{"formula": "ferroelectric LiNbO3", "sg": "R3c", "case": "-2.4% biaxial strain in the (11-20) plane", "xc": "PET-MAD-S 1.6 (machine-learned potential)", "atomic volume [Å^3/atom]": 10, "measured": "unstrained LiNbO3 (R3c): volume 10.62 Å³/atom (293 K, diffraction)"}
{"formula": "rhombohedral Al4C2Sn", "sg": "R3m", "xc": "rev-vdW-DF2", "atomic volume [Å^3/atom]": 16}
{"formula": "TiBr3", "case": "sheet, -0.75% uniaxial strain along a shortest lattice vector", "xc": "DFT-PBE", "magnetic moment [μ_B/atom]": 0.2}
{"formula": "tetragonal ScInN2", "sg": "P4/mmm", "xc": "DFT-PBEsol", "CBM effective mass [m_e]": 0.11}
{"formula": "Ba3Zr2O7", "sg": "I4/mmm", "xc": "DFT-PBEsol", "atomic volume [Å^3/atom]": 16}
{"formula": "tetragonal Ru2Ge3", "xc": "PET-MAD-S 1.6 (machine-learned potential)", "atomic volume [Å^3/atom]": 15, "measured": "volume 14.76 Å³/atom (diffraction)"}
{"formula": "clinoenstatite-type magnesium metagermanate", "case": "at 4.5 GPa", "xc": "DFT-PBE", "lattice constant a [Å]": 9.622, "lattice parameter b [Å]": 8.943, "c-axis lattice parameter [Å]": 5.188, "mass density [g/cm^3]": 4.386, "average nearest-neighbor distance ⟨d_NN⟩ [Å]": 1.819, "d_min(Mg–first shell) [Å]": 2.027, "measured": "MgGeO3 (C2/c): a = 9.604, b = 8.937, c = 5.16 Å (298 K, X-ray powder diffraction, on the paper's own axes); MgGeO3 (ilmenite, R-3) at ambient pressure: density 4.97 g/cm³"}
{"formula": "orthorhombic MnFePt", "sg": "Fmm2", "case": "fixed MnFeNi cell", "xc": "RPBE", "electronic DOS in a window of about ±0.4 eV centered on the Fermi energy [states/eV per atom]": 0.917, "largest atomic spin magnetic moment [Bohr magnetons]": 1.642}
{"formula": "orthorhombic Zr3NbO8", "sg": "Pmm2", "xc": "revPBE", "calculated energy band gap [eV]": 0.0}
{"formula": "rhombohedral zinc germanium nitride (ZnGeN2)", "sg": "R3m", "xc": "DFT-PBE", "elastic modulus C44 [GPa]": 67.57}
{"formula": "tetragonal LiAgTe", "sg": "P4/nmm", "xc": "MACE-MPA-0 (machine-learned potential)", "Voigt–Reuss–Hill shear modulus [GPa]": 15.34, "modulus of elasticity (Hill average) [GPa]": 41.11, "elastic modulus C11 [GPa]": 77.90, "elastic modulus C12 [GPa]": 32.80, "elastic modulus C13 [GPa]": 28.02, "elastic modulus C33 [GPa]": 58.03}
{"formula": "In2GaAl3P6", "sg": "Cm", "xc": "GFN1-xTB (tight binding)", "atomic volume [Å^3/atom]": 23}
{"formula": "rhombohedral Li2ScTaRh4", "sg": "R-3m", "xc": "MACE-MPA-0 (machine-learned potential)", "elastic modulus C44 [GPa]": 49.44}
{"formula": "cubic AuAgSc2", "sg": "Fm-3m", "xc": "DFT-PBE", "E_form [eV atom⁻¹]": -0.6}
{"formula": "Cd4ZnSe4Te", "sg": "R3m", "case": "+2% uniaxial strain along [0001], other dimensions held", "xc": "DFT-PBE", "average nearest-neighbor distance ⟨d_NN⟩ [Å]": 2.663, "d_min(Cd–first shell) [Å]": 2.694, "largest Cd–ligand distance in the first coordination shell [Å]": 2.886}
{"formula": "rock-salt gallium(III) nitride", "xc": "r²SCAN+rVV10", "calculated energy band gap [eV]": 1.1, "measured": "GaN (wurtzite, P63mc): band gap 3.4 eV (optical)"}
{"formula": "rhombohedral Ba3Cd3SiGe2", "sg": "R32", "case": "fixed Ba3Al3SiGe2 cell", "xc": "DFT-PBE", "average nearest-neighbor distance ⟨d_NN⟩ [Å]": 2.864, "mean distance between the cadmium site and the 3 closest atoms [Å]": 2.517}
{"formula": "NASICON-type CaTi4P6O24", "case": "uniaxially strained by +2.25% along [0001], zero transverse strain", "xc": "PW91", "remark": "doubtful", "directional harmonic mean hole mass ⟨1/m_h*⟩⁻¹ [m_e]": 5.715}
{"formula": "trigonal Zr2HfCN2", "sg": "P3m1", "xc": "DFT-PBE", "remark": "doubtful: it includes the strain energy of another functional's geometry", "E_form [eV atom⁻¹]": -1.5}
{"formula": "rhombohedral Ga3AlO6", "sg": "R3", "case": "-0.8% isotropic strain within the (0001) plane", "xc": "DFT-r2SCAN", "directional harmonic mean hole mass ⟨1/m_h*⟩⁻¹ [m_e]": 1.414, "strain energy per atom [meV per atom]": 1.812, "average in-plane stress (tensile positive) [GPa]": -4.105}
{"formula": "hexagonal MoReSe4", "sg": "P-6m2", "case": "at 3 GPa", "xc": "PBE+D3(BJ)", "lattice constant a [Å]": 3.214, "c-axis lattice parameter [Å]": 12.35, "mass density [g/cm^3]": 8.991, "average nearest-neighbor distance ⟨d_NN⟩ [Å]": 2.515, "d_min(Re–first shell) [Å]": 2.519, "largest Re–ligand distance in the first coordination shell [Å]": 2.519}
{"formula": "orthorhombic GeSi3O8", "sg": "Pmmm", "case": "under +2.25% shear between [001] and [100]", "xc": "SevenNet-l3i5 (machine-learned potential)", "lowest optical phonon frequency at Γ (imaginary shown as negative) [cm⁻¹]": 191.2}
{"formula": "YSc2N3", "sg": "I4/mmm", "xc": "DFT-PBE", "remark": "without LO-TO splitting", "highest Γ-point phonon frequency [cm⁻¹]": 574}
{"formula": "triclinic V4HCl", "sg": "P-1", "xc": "PET-OMat-S (machine-learned potential)", "atomic volume [Å^3/atom]": 12}